First-principles data

* Ge5 Si1 Ti2 Zr1 (space group C2): PET-OMAD-S (machine-learned potential) volume 16.0 Å^3/atom
* xenon difluoride (space group I4/mmm), -1.5% [001] uniaxial strain: PET-MAD-S 1.6+D3(BJ) (machine-learned potential) volume 20.2 Å^3/atom
* Cl1 Li6 P1 Se5 (space group F-43m): SevenNet-0 (machine-learned potential) volume 24.1 Å^3/atom
* PbMg2ZnTe4 (space group Pmm2): MS1 volume 35.4 Å^3/atom
* B1 Co6 Zr2 (space group Fm-3m): N12 volume 11.7 Å^3/atom
* Cr1 Fe2 S4 (space group P-1): GGA-PBEsol (remark: doubtful) volume 13.0 Å^3/atom
* F6 Nb1 Sr1 (space group Fm-3m): r²SCAN volume 21.2 Å^3/atom
* Ag2 Al1 Ba1 S4 (space group I-42m): HISS volume 22.8 Å^3/atom
* Ag1 Cu1 Hg1 S4 Si1 (space group I-4): mBEEF volume 20.9 Å^3/atom
* SeO2 (space group Cc): LDA volume 13.0 Å^3/atom [measured: SeO2 (P42/mbc): volume 14.65 Å³/atom (173 K, diffraction)]
* Br2 Ca1 Cl4 K1 Sb1 (space group C2): r²SCAN volume 33.5 Å^3/atom
* AgAlSe2 (space group P-4m2), -3% biaxial strain in the (001) plane: HSE volume 24.0 Å^3/atom [measured: unstrained AgAlSe2 (I-42d): volume 23.83 Å³/atom (diffraction)]